DFT results

We ran r2SCAN on ThMnFeAl2 (I-4m2) and found that its max. atomic moment is 3.66 μB, its volume magnetization μ$_{0M}$ is 0.16 T, its absolute DOS spin polarization at E$_F$ is 65 % and its energy advantage of parallel spin alignment over the best alternative arrangement is -61 meV per magnetic atom. We ran r2SCAN+rVV10 on V$_2$SiSe$_5$ (P$\bar{1}$, No. 2) (remark: the magnetic order is undecided) and found that its max. atomic moment is 2.04 μB and its absolute DOS spin polarization at E$_F$ is 100 %. We ran r2SCAN on NaOsO$_3$ (R$\bar{3}$, No. 148) and found that its max. atomic moment is 1.18 μB, its volume magnetization μ$_{0M}$ is 0.00 T and its energy advantage of parallel spin alignment over the best alternative arrangement is -256 meV per magnetic atom. Experimentally, NaOsO3 (Pnma) has an ordered moment of 1 μB (for Os, by neutrons and x-rays). When La$_2$NiHfO$_6$ (P2$_1$/c, No. 14) is calculated with r2SCAN+U+rVV10, the max. atomic moment is 1.71 μB, the volume magnetization μ$_{0M}$ is 0.00 T and the energy advantage of parallel spin alignment over the best alternative arrangement is -3.6 meV per magnetic atom. We ran r2SCAN on double perovskite Ca$_3$OsO$_6$ (remark: the magnetic order is undecided) and found that its max. atomic moment is 0.92 μB, its volume magnetization μ$_{0M}$ is 0.18 T and its energy advantage of parallel spin alignment over the best alternative arrangement is -1 meV per magnetic atom. When NiFe$_2$SiO$_6$ (Pbca, No. 61) is calculated with r2SCAN+U, the max. atomic moment is 3.82 μB, the volume magnetization μ$_{0M}$ is 0.21 T and the energy advantage of parallel spin alignment over the best alternative arrangement is -176 meV per magnetic atom. We ran r2SCAN on ZnFe$_2$S$_4$ (I$\bar{4}$, No. 82) and found that its max. atomic moment is 3.41 μB, its volume magnetization μ$_{0M}$ is 0.00 T and its energy advantage of parallel spin alignment over the best alternative arrangement is -495.6 meV per magnetic atom. When Cr$_2$SnSe$_5$ (P$\bar{1}$, No. 2) is calculated with r2SCAN+rVV10, the max. atomic moment is 2.96 μB, the volume magnetization μ$_{0M}$ is 0.00 T and the energy advantage of parallel spin alignment over the best alternative arrangement is -8 meV per magnetic atom. We ran r2SCAN+rVV10 on LaRuF$_7$ (P2$_1$/c, No. 14) and found that its max. atomic moment is 1.13 μB and its volume magnetization μ$_{0M}$ is 0.00 T. We ran r2SCAN on CoSe$_2$ (Pnma, No. 62) (remark: the magnetic order is undecided) and found that its max. atomic moment is 0.43 μB, its volume magnetization μ$_{0M}$ is 0.04 T, its absolute DOS spin polarization at E$_F$ is 62 % and its energy advantage of parallel spin alignment over the best alternative arrangement is 2 meV per magnetic atom. When FrRb2NaRu2O8 (P-3m1) is calculated with r2SCAN, the max. atomic moment is 0.78 μB, the volume magnetization μ$_{0M}$ is 0.00 T and the energy advantage of parallel spin alignment over the best alternative arrangement is -5 meV per magnetic atom. We ran HSE06 on CsMn$_4$AsS$_3$ (Cmcm, No. 63) and found that its max. atomic moment is 4.21 μB, its volume magnetization μ$_{0M}$ is 0.00 T and its energy advantage of parallel spin alignment over the best alternative arrangement is -314 meV per magnetic atom.